crystal  space group  functional  largest local spin moment inside an integration sphere [Bohr magnetons]  observed
YCoIn4  Cmcm  DFT-r2SCAN  0.99  -
KYbSe2 (potassium ytterbium diselenide)  No. 166  r2SCAN+rVV10  0.68  ordered moment = 0.58 μB (single crystal, for Yb, nuclear Schottky anomaly in zero-field heat capacity)
CrNiRh  Imm2  DFT-r2SCAN  2.50  -
FrAm2Ta3O10  No. 123  DFT-r2SCAN  6.22  -
ScTaFe2  No. 123  DFT-r2SCAN  0.81  -
Sc2CoGeSi  No. 12  DFT-r2SCAN  0.74  -
Ti6CoP2  No. 189  DFT-r2SCAN  0.35  -
Fr2NiVS4  No. 70  r2SCAN+rVV10  0.77  -